Computed values

compound & space group & system & theory & remark & energy of formation [eV per atom] & measured \\
\hline
rhombohedral LaMnO$_{3}$ & R$\bar{3}$c, no. 167 & spins ferromagnetic & PBEsol & - & -2.74 & LaMnO3 (Pnma): formation enthalpy -1425 kJ/mol, or -2.954 eV/atom (298.15 K, experimental standard enthalpy) \\
AuGaSeTe & I212121 & - & PBEsol & - & -0.22 & - \\
monoclinic Ta$_{2}$TiVC$_{4}$ & P2/m, no. 10 & - & PET-OMat-S (machine-learned potential) & - & -0.67 & - \\
Co2RuSi6 & P-3m1 & - & PBE & - & -0.39 & - \\
tetragonal Ta$_{3}$Mo$_{3}$N$_{4}$ & P4mm, no. 99 & - & PBEsol & - & -0.91 & - \\
trigonal Ga$_{6}$P$_{2}$As$_{3}$Sb & P3m1, no. 156 & - & PBEsol & - & -0.05 & - \\
Mg2CdZnSe4 & P3m1 & - & BLYP+D3(BJ) & - & -1.00 & - \\
tetragonal ordered W$_{0.5}$Mo$_{0.5}$O$_{3}$ & P4cc, no. 103 & - & PBE & - & -2.04 & - \\
trigonal ordered WNbSe$_{1.5}$Te$_{2.5}$ & P3m1, no. 156 & - & rev-vdW-DF2 & - & -0.40 & - \\
rhombohedral Cu$_{2}$HN & R3m, no. 160 & - & PBE & - & 0.56 & - \\
orthorhombic ordered Ba$_{0.5}$Sr$_{0.5}$Hf$_{0.5}$Zr$_{0.5}$O$_{3}$ & Pmmm, no. 47 & - & BLYP & doubtful: it includes the strain energy of another functional's geometry & -3.55 & - \\
hexagonal Li$_{6}$CSe & P$\bar{6}$m2, no. 187 & - & PBEsol & - & -0.24 & - \\
PbSb4Te7 & P-3m1 & - & r2SCAN+rVV10 & - & -0.19 & - \\
Bi2ScAlO6 & P4/mmm & - & PBE & doubtful: it includes the strain energy of another functional's geometry & -1.90 & - \\
Sn2GeSiO8 & C2 & - & PBEsol & - & -1.82 & - \\
orthorhombic CdGa$_{2}$Bi$_{2}$ & Cmmm, no. 65 & - & PBE+D3(BJ) & - & 0.15 & - \\
monoclinic LaScO$_{3}$ & P2/m, no. 10 & - & PBEsol & - & -3.43 & - \\
orthorhombic ordered GaTe$_{0.5}$S$_{0.5}$ & Ima2, no. 46 & - & PBEsol & - & -0.32 & - \\
hexagonal HfSiC$_{2}$ & P6$_{3}$mc, no. 186 & - & LDA & - & -0.05 & - \\
RuRh3 & P63/mmc & - & SevenNet-0 (machine-learned potential) & - & 0.03 & - \\
monoclinic PbFe$_{4}$O$_{7}$ & C2/c, no. 15 & - & PBE+U & - & -1.63 & - \\
orthorhombic ordered PdGe$_{0.5}$Si$_{0.5}$ & Pmn2$_{1}$, no. 31 & - & LDA & doubtful: it includes the strain energy of another functional's geometry & -0.55 & - \\
HfTi3O8 & C222 & - & PBEsol & - & -3.27 & - \\
HfZrSnS6 & P3m1 & - & LDA & doubtful: it includes the strain energy of another functional's geometry & -1.31 & - \\
monoclinic PtNi$_{3}$Si$_{4}$ & Pm, no. 6 & - & r2SCAN+rVV10 & - & -0.53 & - \\
cubic spinel CdIn$_{2}$O$_{4}$ & - & - & PBEsol & doubtful: it includes the strain energy of another functional's geometry & -1.51 & - \\
rhombohedral FePtSi$_{4}$ & R$\bar{3}$m, no. 166 & - & PBEsol & doubtful: it includes the strain energy of another functional's geometry & -0.49 & - \\
orthorhombic Au$_{3}$Cu$_{3}$Sn$_{2}$ & Pmm2, no. 25 & - & PBEsol & - & -0.03 & - \\
rhombohedral CrV$_{3}$O$_{6}$ & R3m, no. 160 & - & PBE & - & -1.91 & - \\
tetragonal ScCuCr$_{2}$S$_{4}$ & P4/mmm, no. 123 & - & PBE & - & -0.64 & - \\
orthorhombic ErTiFe$_{8}$Co$_{3}$ & Imm2, no. 44 & - & PBE & - & -0.11 & - \\
WCrP4 & Cm & - & MACE-MPA-0 (machine-learned potential) & - & -0.36 & - \\